Simulation summary

| formula | symmetry | case | experimental value | theory | remark | result |
|---|---|---|---|---|---|---|
| Ag3AsS4 | Pmn2_1 | antimony incorporated on the silver sublattice (site 1 of 2), 1-in-12 replacement | - | evGW0@r²SCAN | - | theoretical largest gap near EF 1.933 eV; theoretical HOMO-LUMO energy gap ΔEHL 1.933 eV |
| Mg4CdZnO6 | C2/m | neutral Cd-on-Zn antisite, 48-atom cell | - | BLYP | - | theoretical largest gap near EF 2.699 eV; theoretical HOMO-LUMO energy gap ΔEHL 2.699 eV |
| CaBiBS4 | P-1 | neutral Ca interstitial, 28-atom cell | - | optB88-vdW | - | theoretical largest gap near EF 1.132 eV; theoretical HOMO-LUMO energy gap ΔEHL 1.132 eV |
| GeSi6 | R-3m | - | - | DFT-PBEsol | - | theoretical largest gap near EF 0.423 eV; theoretical HOMO-LUMO energy gap ΔEHL 0.423 eV |
| ordered Cd0.125Hg0.75Zn0.125Se | P-42m | neutral selenium-on-mercury antisite defect (site 3 of 3), 32-atom simulation cell | - | HISS | - | theoretical largest gap near EF 0.946 eV; theoretical HOMO-LUMO energy gap ΔEHL 0.946 eV |
| chalcopyrite CuGaSe2 | I-42d | - | band gap 1.66 eV (chalcopyrite) | r²SCAN0 | - | theoretical largest gap near EF 2.266 eV; theoretical HOMO-LUMO energy gap ΔEHL 2.266 eV |
| KInSbH | R3m | neutral K vacancy, 52-atom cell | - | DFT-HSE06 | - | theoretical largest gap near EF 1.421 eV; theoretical HOMO-LUMO energy gap ΔEHL 0.000 eV |
| Li2CoGeS4 | Pc | - | - | PBE0-1/3 | - | theoretical largest gap near EF 4.625 eV; theoretical HOMO-LUMO energy gap ΔEHL 4.625 eV; highest spin moment of any atom 2.657 Bohr magnetons |
| Cs2Li2TiO4 | P-1 | neutral lithium vacancy (4-fold site), 36-atom simulation cell | - | DFT-PBEsol | - | theoretical largest gap near EF 4.157 eV; theoretical HOMO-LUMO energy gap ΔEHL 0.000 eV |
| alpha-AgAlO2 | - | - | band gap 3.2 eV (3-layer polytype, powder, diffuse reflectance) | DFT-PBEsol | - | theoretical largest gap near EF 1.505 eV; theoretical HOMO-LUMO energy gap ΔEHL 1.505 eV |
| CaTi2O4-type MgAl2O4 | - | sulfur incorporated on the oxygen sublattice (next to 4 Al), 6.25% S substitution | - | DFT-HSE06 | - | theoretical largest gap near EF 5.455 eV; theoretical HOMO-LUMO energy gap ΔEHL 5.455 eV |
| Mg3BN3 | P4/mmm | - | - | DFT-HSE06 | - | theoretical largest gap near EF 1.255 eV; theoretical HOMO-LUMO energy gap ΔEHL 1.255 eV |
| In4GaNAs4 | I-4 | - | - | B3LYP | - | theoretical largest gap near EF 0.546 eV; theoretical HOMO-LUMO energy gap ΔEHL 0.546 eV |
| ordered Ga0.125Al0.875As | Amm2 | neutral arsenic vacancy (site 3 of 5), 64-atom simulation cell | - | DFT-HSE06 | - | theoretical largest gap near EF 1.290 eV; net spin magnetic moment per cell 1 Bohr magnetons; highest spin moment of any atom 0.094 Bohr magnetons |
| Al7As4Sb3 | Imm2 | - | Al7As4Sb3 (alloy, F-43m): band gap 1.64 eV (film, photocurrent spectrum) | LAK | - | theoretical largest gap near EF 1.364 eV; theoretical HOMO-LUMO energy gap ΔEHL 1.364 eV |
| wolframite InTaO4 | P2/c | Si substituting for O (next to 1 In and 2 Ta), 1 in 16 | - | DD-RSH-CAM | doubtful | theoretical largest gap near EF 2.829 eV |
| Mg2Zn4S3Se3 | Pm | - | - | mBJ | - | theoretical largest gap near EF 3.259 eV; theoretical HOMO-LUMO energy gap ΔEHL 3.259 eV |
| Cd3HgTe4 | Pmm2 | neutral Te vacancy (next to 2 Cd and 2 Hg), 32-atom cell | Cd0.75Hg0.25Te (alloy, F-43m): optical gap 1.03 eV (film, electrodeposited, annealed at 300 C, optical absorption) | MN12-SX | - | theoretical largest gap near EF 1.374 eV; theoretical HOMO-LUMO energy gap ΔEHL 1.374 eV |
| Pb3O4 | P42/mbc | Ge substituting for Pb (6-fold site), 1 in 12 | undoped Pb3O4 (P42/mbc): band gap 2.1 eV (diffuse reflectance spectroscopy) | DD-r²SCANH | - | theoretical largest gap near EF 2.616 eV; theoretical HOMO-LUMO energy gap ΔEHL 2.616 eV |
| BiO2 | C2/c | - | optical gap 2.0 eV (at an unstated temperature) | sX-LDA | - | theoretical largest gap near EF 2.161 eV; theoretical HOMO-LUMO energy gap ΔEHL 2.161 eV |
| Cu2CdSiS4 | Pmn2_1 | bismuth incorporated on the copper sublattice, 12.5% Bi substitution | undoped Cu2CdSiS4 (wurtz-stannite, Pmn21): band gap 2.45 eV (300 K, indirect) | vdW-DF-cx | - | theoretical largest gap near EF 0.570 eV; theoretical HOMO-LUMO energy gap ΔEHL 0.570 eV |
| Ba2AlTaO6 | Fm-3m | neutral tantalum-on-aluminum antisite defect, 40-atom simulation cell | - | DFT-PBEsol | doubtful: the moment doesn't fit the electron count, so bands are partly filled on this k-mesh | theoretical largest gap near EF 2.788 eV; theoretical HOMO-LUMO energy gap ΔEHL 0.000 eV |
| Bi2MoO6 | P42/mnm | Sn substituting for Bi, 12.5% Sn | undoped Bi2MoO6 (orthorhombic Aurivillius (gamma), Pca21): band gap 2.48 eV (powder, UV-vis diffuse reflectance) | DFT-HSE06 | doubtful: the k-mesh, or the interpolation on it, may be too coarse | theoretical largest gap near EF 1.480 eV; net spin magnetic moment per cell 0.000 Bohr magnetons; highest spin moment of any atom 0.002 Bohr magnetons |
| InGa2Al3Sb6 | Pm | - | - | mBJ | - | theoretical largest gap near EF 1.211 eV; theoretical HOMO-LUMO energy gap ΔEHL 1.211 eV |
| CaV2O6 | C2/m | tungsten incorporated on the vanadium sublattice, 1-in-6 replacement | - | GAM | - | theoretical largest gap near EF 2.727 eV; theoretical HOMO-LUMO energy gap ΔEHL 0.000 eV |
| CdZnGeO4 | Cm | - | - | DFT (LDA) | - | theoretical largest gap near EF 0.453 eV; theoretical HOMO-LUMO energy gap ΔEHL 0.453 eV |
| Ga2Al3N5 | Imm2 | Cd substituting for Ga, 1 in 10 | Al0.6Ga0.4N (alloy, wurtzite, P63mc): band gap 4.72 eV (film, 295 K, optical transmission) | DFT-HSE06 | doubtful: the cell isn't fully relaxed | theoretical largest gap near EF 3.057 eV; theoretical HOMO-LUMO energy gap ΔEHL 0.775 eV; net spin magnetic moment per cell 1 Bohr magnetons; highest spin moment of any atom 0.353 Bohr magnetons |
| ordered AlAs0.125Sb0.875 | P3m1 | phosphorus incorporated on the antimony sublattice (site 2 of 7), 1-in-21 replacement | - | DFT-HSE06 | - | theoretical largest gap near EF 0.998 eV; theoretical HOMO-LUMO energy gap ΔEHL 0.998 eV |
| Ga6AlN7 | I-4m2 | - | - | DFT-HSE06 | - | theoretical largest gap near EF 3.283 eV; theoretical HOMO-LUMO energy gap ΔEHL 3.283 eV |
| MgCdZn2Te4 | I-4 | neutral Mg vacancy, 40-atom cell | - | DFT (LDA) | - | theoretical largest gap near EF 1.161 eV; theoretical HOMO-LUMO energy gap ΔEHL 0.000 eV |
| SrSnO3 | Imma | Sc substituting for Sn, 1 in 6 | undoped SrSnO3 (perovskite, Pnma): optical gap 4.06 eV | DFT-HSE06 | - | theoretical largest gap near EF 4.201 eV; theoretical HOMO-LUMO energy gap ΔEHL 0.000 eV |
| Ag2PbSnCl6 | R3 | I substituting for Cl (site 1 of 2), 1 in 24 | - | DFT-HSE06 | - | theoretical largest gap near EF 3.648 eV; theoretical HOMO-LUMO energy gap ΔEHL 3.648 eV |